Q: What does DFT (PBEsol) give for YGaN₂ (No. 156)?
A: The second-order elastic constant C33 is 179.4 GPa, the second-order elastic constant C44 is 29.99 GPa, the VRH Poisson's ratio is 0.369, the polycrystalline longitudinal sound velocity is 5.813 km/s, the S-wave velocity of the polycrystalline material is 2.651 km/s and the Debye temperature derived from elastic moduli is 363.8 K.

Task: estimate the DFT (PBEsol) result for AlB2-type ZrB2 (P6/mmm).
Answer: second-order elastic constant C33 453.6 GPa, second-order elastic constant C44 266.2 GPa, VRH Poisson's ratio 0.134, polycrystalline longitudinal sound velocity 9.632 km/s, S-wave velocity of the polycrystalline material 6.262 km/s and Debye temperature derived from elastic moduli 946.1 K
Experimentally, it has a C33 of 436 GPa (single crystal, 300 K, rectangular parallelepiped resonance), a C44 of 247.5 GPa (single crystal, 300 K), a Poisson's ratio of 0.14 (298 K) and a Debye temperature of 910 K.

Task: estimate the DFT (PBEsol) result for AlBN₂ (No. 115) ((001) biaxial strain, ε = +4.5%).
Answer: second-order elastic constant C33 386.1 GPa, second-order elastic constant C44 193.9 GPa, elastic strain energy 44.41 meV/atom, average in-plane stress (tensile positive) 18.38 GPa, VRH Poisson's ratio 0.203 and polycrystalline longitudinal sound velocity 11.58 km/s

Task: estimate the DFT (PBEsol) result for GeSi₅ (No. 119).
Answer: second-order elastic constant C33 150.1 GPa, second-order elastic constant C44 72.57 GPa, VRH Poisson's ratio 0.225, empirically estimated Vickers hardness 9.103 GPa, polycrystalline longitudinal sound velocity 7.678 km/s and S-wave velocity of the polycrystalline material 4.572 km/s

Task: estimate the DFT (PBEsol) result for HfTaNb2C4 (I-4m2).
Answer: second-order elastic constant C33 712.0 GPa, second-order elastic constant C44 182.6 GPa, VRH Poisson's ratio 0.209, polycrystalline longitudinal sound velocity 7.448 km/s, S-wave velocity of the polycrystalline material 4.519 km/s and Debye temperature derived from elastic moduli 663.3 K

Task: estimate the DFT (r2SCAN) result for TaNbN (P4/nmm).
Answer: second-order elastic constant C33 401.4 GPa, second-order elastic constant C44 90.91 GPa, directionally averaged bare plasma frequency 5.452 eV, ω_p (basal plane) 6.402 eV, c-axis Drude plasma frequency 2.679 eV and ⟨ρλ⟩ (orientational average) 9.668 10⁻¹⁶ Ω m²

Q: What does DFT (PBEsol) give for tetragonal PbTiO3 (P4mm) (-1% biaxial strain in the (001) plane)?
A: The second-order elastic constant C33 is 40.70 GPa, the second-order elastic constant C44 is 51.68 GPa, the elastic strain energy is 0.692 meV/atom, the average in-plane stress (tensile positive) is -0.893 GPa, the VRH Poisson's ratio is 0.263 and the polycrystalline longitudinal sound velocity is 3.928 km/s.
Experimentally, unstrained PbTiO3 (perovskite, P4mm) has a C44 of 65 GPa (300 K, Brillouin scattering) and a Poisson's ratio of 0.2 (ceramic, approximate). Experimentally, unstrained PbTiO3 (tetragonal, P4mm) has a C33 of 66 GPa.

Task: estimate the DFT (PBEsol) result for HfTaNb₂N₄ (No. 99).
Answer: second-order elastic constant C33 540.3 GPa, second-order elastic constant C44 90.67 GPa, VRH Poisson's ratio 0.308, polycrystalline longitudinal sound velocity 6.612 km/s, S-wave velocity of the polycrystalline material 3.481 km/s and Debye temperature derived from elastic moduli 525.4 K